- AlNbSb2Cl2 (P2/m): rev-vdW-DF2 volume 24.7 Å3/atom
- NiSnO2Cl2, two-dimensional (2D) nanosheet, +1.5% uniaxial strain along a shortest lattice vector, other dimensions held: LDA total magnetic moment per atom 0.33 μB per atom
- In6GaAlN8 (P3m1), +3% biaxial strain in the (0001) plane: LDA out-of-plane strain ε⊥ for the (0001) orientation -2.180 %
- InGaAlP3 (P3m1): MACE-MPA-0 (machine-learned potential) G_VRH 38.11 GPa, Hill Young's modulus EH 98.77 GPa, C11 136.8 GPa, C12 52.80 GPa, C13 47.22 GPa, C33 158.7 GPa
- A15 Mo3Ga, at 3 GPa: LDA volume 14.5 Å3/atom [measured: Mo3Ga (Pm-3n) at ambient pressure: volume 15.06 Å³/atom (30 K, diffraction)]
- Zr3Ge3N8 (P-6): PET-OMAD-S+D3(BJ) (machine-learned potential) (remark: without LO-TO splitting) top zone-centre optical mode 867 cm⁻¹
- MgSn3O4 (P4mm): SCAN directionally averaged hole effective mass (harmonic mean) 0.918 m_0
- Fe2CoNi (P4/mmm), +1.5% shear strain between [001] and [100]: GGA-PBEsol total magnetic moment per atom 1.94 μB per atom